First-principles data

Calculations on tetragonal NaMnAs (No. 129) (-1.2% biaxial strain in the (110) plane) with GGA-PBEsol yield a volume of 18.7 Å³ per atom. When unstrained NaMnAs (P4/nmm) is measured, the volume is 20.87 Å³/atom (diffraction).